Computed values

[r2SCAN] Pt4Ni3Ga [I4/mmm], (100) surface, 7.7 Å film (remark: doubtful): work function φ = 5.00 eV
[SevenNet-0 (machine-learned potential)] Zr5Ga3 [P63/mcm], Hf substituting for Zr (8-fold site), 1 in 20: substitutional energy = 0.09 eV
[PBEsol] intermetallic RuRhCo₂Ni [Cm]: total magnetic moment per atom = 0.52 μB per atom
[SevenNet-0 (machine-learned potential)] Ni3C [R-3c], Ir substituting for Ni, 1 in 24: substitutional energy = 0.49 eV
[r2SCAN] lisiguangite (BiPtCuS₃): volume = 20.2 Å3/atom [observed: volume = 20.32 Å³/atom (diffraction)]
[PBEsol] KNOF₂(100) surface [Pnma], 6.9 Å slab: E_surf = 0.16 J m⁻²
[PET-OMat-S (machine-learned potential)] titanium monosilicide (TiSi) [Cmcm]: volume = 15.0 Å3/atom
[r2SCAN+SOC] Ta₄B₃Sn [P6₃/mmc], neutral Ta vacancy (6-fold site), 48-atom supercell: D(E) averaged from about 0.4 eV below to about 0.4 eV above EF = 0.267 states/eV per atom
[r2SCAN] intermetallic NiCu₅Al₄ [Cm], neutral Cu vacancy (next to 6 Al, 4 Cu and 2 Ni), 30-atom supercell: mean radial displacement of the defect's first coordination shell (positive outward) = -0.037 Å, max. displacement of host atoms = 0.255 Å
[r2SCAN+D3(BJ)] Ta₄Nb₃VC₈ (tantalum niobium vanadium carbide) [P2/m], neutral Ta vacancy (site 1 of 3), 32-atom supercell, elemental reference states: formation energy E_f = 4.47 eV
[vdW-DF2] intermetallic V₂CrMn [P4/mmm]: D(E) averaged from about 0.4 eV below to about 0.4 eV above EF = 0.658 states/eV per atom
[HSE06] La3Ta2N6 [I4/mmm], (101) surface, 7.9 Å film: ionization potential (IP) = 2.27 eV
[WC] intermetallic ZrCo₄Au [F4̄3m], neutral Zr vacancy, 24-atom supercell: D(E) averaged from about 0.4 eV below to about 0.4 eV above EF = 1.306 states/eV per atom, spin polarization near EF = -71.41 %, net spin magnetisation per cell = 22.74 μB, highest spin moment of any atom = 1.537 μB
[r2SCAN] VHfTaC3 [I4mm], (100) surface, 4.7 Å film: D(E) averaged from about 0.2 eV below to about 0.2 eV above EF = 0.467 states/eV per atom
[HSE06] Ta₂Si₃Ge [Amm2]: E_f = -0.38 eV atom⁻¹
[PBEsol+SOC] uranium oxysulfide (UOS) [P4/nmm] (remark: doubtful): calculated E_gap = 0.00 eV
[HSEsol] Hf₂CrN₃ (hafnium chromium nitride) [I4/mmm], (001) surface, 6.6 Å slab (remark: doubtful: this k-mesh is coarse for a metal): work function φ = 2.13 eV
[PET-OMat-S (machine-learned potential)] KBiTe₂ (potassium bismuth telluride) [R3̄m], (101̄0) surface, 5.2 Å slab: E_surf = 0.43 J m⁻²
[PBEsol] Sn2S3, Cl substituting for S (2-fold site) in a sheet, 1 in 18: calculated largest gap near EF = 0.742 eV, calculated HOMO-LUMO energy gap ΔEHL = 0.000 eV
[r2SCAN] intermetallic SrAg₈Ga₄ [P1̄], Cu-on-Ag substitution (10-fold site), 1/16 substitution: lattice parameter a = 5.280 Å, unit-cell parameter b = 7.143 Å, c lattice constant = 7.143 Å, average nearest-neighbor distance at the 10-coordinate dopant site = 2.777 Å, relative variation of the volume per atom = -1.395 %
[HSE06] Ga₂NP [R3m], Si-on-Ga substitution (next to 4 N), 1/16 substitution: calculated HOMO-LUMO energy gap ΔEHL = 0.000 eV
[r2SCAN] Zr2S3Se [Pmn21]: hole effective mass (harmonic mean over directions) = 0.363 m0
[PET-MAD-S 1.6 (machine-learned potential)] RaSr₂S₃ (radium strontium sulfide) [P3̄m1] (remark: without LO-TO splitting): highest optical phonon frequency at Γ = 262 cm-1
[r2SCAN+D3(BJ)-ATM] intermetallic MgCu₂(101̄0) surface [P6₃/mmc], 8.5 Å slab: work function φ = 3.74 eV